Computed values

## cobalt digermanide (Cmce, orthorhombic), +1% [010] uniaxial strain
DFT (PBEsol) results
volume: 14.1 A^3/atom

## CuIn2Al3O8 (Cm, monoclinic), +0.8% (001) biaxial strain
SevenNet-l3i5 (machine-learned potential) results
energy relative to the unstrained structure: 1.036 meV per atom
direction-averaged in-plane stress σip (positive for tension): 1.819 GPa

## CoNbS4, free-standing 2D crystal
DFT (PBE) results
unit cell dimension a: 3.358 Å
b-axis length: 5.385 Å
mean nearest-neighbour (NN) spacing: 2.331 Å
separation of the outermost nuclei along the surface normal: 3.074 Å

## vanadium(III) nitride (P63/mmc, hexagonal)
PET-OMat-S (machine-learned potential) results
volume: 8.7 A^3/atom
experimental value: VN (Fm-3m): volume 8.79 Å³/atom (diffraction)

## CdZn2O3 (I-4m2), +1.5% biaxial strain in the (001) plane
DFT (PBEsol) results
unit cell dimension a: 3.366 Å
lattice parameter c: 14.03 Å
density: 6.083 g cm⁻³
mean nearest-neighbour (NN) spacing: 2.020 Å
shortest O nearest-neighbour distance: 1.986 Å
longest O bond length in the first coordination shell: 2.189 Å

## Au3Bi2 (P-3m1, trigonal)
rSCAN results
calculated E_gap: 0.00 eV

## cubic GeTiO3
WC results
remark: without LO-TO splitting
ω_max(Γ): 581 cm⁻¹

## RuCoNi2Si8 (Cmmm, orthorhombic)
LDA (VWN) results
N(E) within ~0.4 eV of EF: 0.286 states/eV per atom

## YScInN3 (P-3m1, trigonal), P-3m1 ordered phase, 0% dissimilar pairs
DFT (PBEsol) results
volume: 12.6 A^3/atom

## Pb3ZrNb2O9 (Pm)
SCAN results
remark: doubtful: it includes the strain energy of another functional's geometry
E_form: -2.33 eV atom⁻¹

## VSnSe4, free-standing 2D crystal
DFT (PBE) results
net magnetic moment μ: 0.14 Bohr magnetons per atom

## TiRh (P-6m2, hexagonal)
DFT (PBEsol) results
unit cell dimension a: 2.866 Å
lattice parameter c: 4.132 Å
density: 8.518 g cm⁻³
mean nearest-neighbour (NN) spacing: 2.647 Å
shortest interatomic distance involving Rh: 2.647 Å
experimental value: TiRh (phase not stated): density 8.31 g/cm³

## Mg3ZnO4 (Cmmm)
optB86b-vdW results
volume: 9.5 A^3/atom

## Sr2PbSnO6 (P4/mmm, tetragonal)
SevenNet-l3i5 (machine-learned potential) results
shear modulus (VRH average): 52.49 GPa
Hill Young's modulus EH: 137.3 GPa
single-crystal elastic constant C11: 233.8 GPa
single-crystal elastic constant C12: 62.01 GPa
single-crystal elastic constant C13: 61.88 GPa
single-crystal elastic constant C33: 234.5 GPa

## D022 titanium trialuminide, external pressure of 1.5 GPa
DFT (PBEsol) results
N(E) within ~0.2 eV of EF: 0.426 states/eV per atom
avg. Fermi velocity vF: 4.661 10⁵ m/s
direction-averaged ωp: 4.266 eV
Drude plasma frequency for light polarized in the basal plane: 4.392 eV
free-carrier plasma energy in the c direction: 4.002 eV
product of resistivity and electron mean free path, averaged over directions: 14.32 10⁻¹⁶ Ω m²

## SiO2 (Cc), +3% uniaxial strain along [010], other dimensions held
DFT (PBE) results
energy relative to the unstrained structure: 2.102 meV per atom
longitudinal stress in uniaxial tension (+) or compression (−): 1.520 GPa

## zinc-blende copper monofluoride
AM05 results
N(E) within ~0.2 eV of EF: 1.339 states/eV per atom
avg. Fermi velocity vF: 0.906 10⁵ m/s

## FeCoF4 (Cmmm, orthorhombic)
DFT (PBEsol) results
remark: doubtful: it includes the strain energy of another functional's geometry
E_form: -1.71 eV atom⁻¹

## FeCo3 (C2/m)
MEAM (force field) results
remark: without LO-TO splitting
ω_max(Γ): 316 cm⁻¹

## CdHfSi2O7 (C2, monoclinic)
RPBE results
remark: doubtful: it includes the strain energy of another functional's geometry
E_form: -2.66 eV atom⁻¹

## manganese aluminum (Pm-3m, cubic), in the unit cell of MnZn
RPBE results
remark: doubtful
N(E) within ~0.4 eV of EF: 1.477 states/eV per atom

## Nb2VCo6Ni3 (P63mc, hexagonal)
DFT (PBE) results
E_form: -0.09 eV atom⁻¹

## Lu2TaPO8 (Cm, monoclinic)
DFT (PBE) results
volume: 11.6 A^3/atom

## In2AlN2Sb (P3m1, trigonal)
DFT (LDA) results
calculated E_gap: 0.00 eV

## MgZn4S5 (R3m, rhombohedral), -1.5% (0001) biaxial strain
DFT (r2SCAN) results
lowest optical phonon frequency at Γ (imaginary shown as negative): 43.87 cm⁻¹
mean electronic dielectric constant ε∞: 5.066
n_avg (long-wavelength limit, mean over directions): 2.251
optical anisotropy Δn (ne − no): 0.006

## HfPt3Se8, free-standing 2D crystal, ε_biax = +1.6% in plane
DFT (PBEsol) results
electron affinity (EA): 4.70 eV

## TiVP2 (Imm2, orthorhombic), +0.8% (010) biaxial strain
DFT (r2SCAN) results
N(E) within ~0.2 eV of EF: 0.539 states/eV per atom
avg. Fermi velocity vF: 2.150 10⁵ m/s
spin polarisation near the Fermi level: -36.47 %
highest spin magnetic moment among all atomic sites: 0.618 Bohr magnetons
energy relative to the unstrained structure: 1.336 meV per atom
direction-averaged in-plane stress σip (positive for tension): 2.008 GPa

## CoNiGeSi (Pmn21, orthorhombic)
DFT (PBE) results
volume: 12.8 A^3/atom

## Ba2LaRuO6 (R-3), at 2.5 GPa
PET-OMat-S+D3(BJ) (machine-learned potential) results
volume: 15.5 A^3/atom
experimental value: Ba2LaRuO6 (P-1) at ambient pressure: volume 15.59 Å³/atom (diffraction)

## LaIn2N3 (P-3m1, trigonal)
DFT (PBEsol) results
lowest optical phonon frequency at Γ (imaginary shown as negative): 71.94 cm⁻¹

## Li4Cl3Br (Cmmm), -3% uniaxial strain along [100]
vdW-DF2 results
volume: 18.6 A^3/atom

## ZnWO4 (P2/c), +0.5% biaxial strain in the (001) plane
DFT (PBE) results
longest W bond length in the first coordination shell: 2.157 Å
relative change in the (001) interplanar spacing: -0.397 %